How well do first-principles methods describe Dy2Pd2Pb (P4/mbm)?

Volume
- expt.: 21.96 Å³/atom (diffraction)
- calculated, DFT (PBE): 22.75 Å³/atom
- calculated, DFT (r2SCAN): 22.15 Å³/atom